| Crystal | Symmetry | Case | Functional | Result | measured |
|---|---|---|---|---|---|
| Al4P3 | R-3m | using the Sn4P3 cell parameters | rev-vdW-DF2 | theoretical bandgap 0.0 eV | - |
| scheelite-type NaO4I | I41/a | - | DFT (PBE) | V/N 15 Å³ per atom | volume = 14.18 Å³/atom (diffraction) |